Calculated properties

compound, space group, case, functional, remark, result, experiment
Os1 Ta5, "C2/m, monoclinic", (201) face, DFT-r2SCAN, -, surface energy 3.00 J/m², -
Ba6 Ga2 O1, "P21/c, monoclinic", -, DFT-r2SCAN, -, formation energy -0.82 eV per atom, -
K2ZnGeTe4, I-42m, -, evGW0, -, calculated band gap 1.59 eV, -
Pb1 Sb1 Tl2, "Pbcm, orthorhombic", (131) face, r2SCAN+rVV10, -, work function 3.88 eV, -
Ga2 O7 Si2, "P-1, triclinic", -, DFT-r2SCAN, -, hole self-trapping energy 1.002 eV; depth of the self-trapped hole's level 2.54 eV, -
Hg16 O1 Se24 Zn8, "P1, triclinic", non-spin-polarized, r2SCAN+rVV10, -, volume 26.1 Å³ per atom, -
Cd5 O1 S4, "I-4, tetragonal", -, HSE06+D3, -, magnetic moment 0.00 μB per atom, -
Bi2O2(SO4), C2/c, interstitial Fe, "r2SCAN, against HSE06's band edges", -, "defect's donor level, below the conduction-band bottom 1.23 eV; defect's acceptor level, above the valence-band top 3.23 eV; defect's deepest level, from the nearer band edge 1.27 eV", -
ordered AgCd0.25Zn1.75InTe4, "I-4, tetragonal", -, HSEsol, -, magnetic moment 0.00 μB per atom, -
CaMgGeO4 olivine, -, -, DFT-HSE06, -, calculated least direct gap 5.59 eV; calculated band gap with spin-orbit coupling 5.58 eV; density 3.71 g/cm³; energy above competing phases -6 meV/atom, -
SiS2, P63mc, -, vdW-DF-cx, -, volume 18.1 Å³ per atom, SiS2 (I-42d): volume 21.34 Å³/atom (diffraction)
ordered Ta0.25Nb0.75VO5, "Pm, monoclinic", -, DFT-HSE06, -, calculated least direct gap 3.37 eV; calculated band gap with spin-orbit coupling 3.32 eV, -
Br2 F2 Ge1, "C2/c, monoclinic", -, r2SCAN+rVV10, -, density 3.74 g/cm³; energy above competing phases 19 meV/atom; cohesive energy 3.36 eV/atom, -
B2 O10 Rb2 Te1 Y2, "P21/c, monoclinic", -, G0W0@r2SCAN (with r2SCAN's spin-orbit coupling added), -, calculated least direct gap by G0W0 with spin-orbit coupling 6.04 eV; calculated excess of the least direct gap over the band gap by G0W0 with spin-orbit coupling 0.02 eV, -
Cs8Cd8In7TiF48, P-1, -, DFT-r2SCAN, the magnetic order is undecided, largest atomic moment 0.70 μB; magnetisation 0.01 T; lead of parallel spins over the best other order 0.0 meV per magnetic atom, -
As1 Sb1 Sr3, "P21/c, monoclinic", -, r2SCAN+rVV10, -, density 4.35 g/cm³; energy above competing phases 34 meV/atom; cohesive energy 3.61 eV/atom, -
Y6Bi17TcO36, P1, -, DFT-r2SCAN, the magnetic order is undecided, largest atomic moment 2.18 μB; magnetisation 0.05 T; lead of parallel spins over the best other order 0.0 meV per magnetic atom, -
3R-CuRhO2, -, -, DFT-r2SCAN, -, energy of the cheapest swap of two unlike atoms 1.61 eV, -
Cl9 Cs3 Sb2, "Pnma, orthorhombic", -, "r2SCAN, of the electrons alone, at long wavelengths", -, refractive index 1.916; birefringence 0.021, -
Be1 Mg1 P4 Si2, "I-4, tetragonal", Rh substituting for Si (Rh_Si), "the study of a defect (r2SCAN, against HSE06's band edges)", -, "defect's formation energy in mid-gap, under the growth that favours it 2.52 eV; defect's formation energy in mid-gap on its cheapest site, under the growth that favours it 2.52 eV", -
Al1 Cu1 Hg2 Se4, "I-42m, tetragonal", "(001) face, against: water", r2SCAN+rVV10, -, semilocal ionisation energy 5.00 eV; semilocal electron affinity 4.80 eV, -
Cr3Si-type Nb3Sb, -, "(211) face, slab: large", RPBE, -, adsorption energy of H by RPBE -0.94 eV, -
Te1 Zr2, "Pnma, orthorhombic", (100) face, DFT-r2SCAN, -, surface energy 0.97 J/m², -
NbMo3, Fm-3m, -, DFT-r2SCAN, -, density 9.80 g/cm³; energy above competing phases -1 meV/atom; cohesive energy 5.92 eV/atom; states at Fermi level 0.53 per eV per atom, -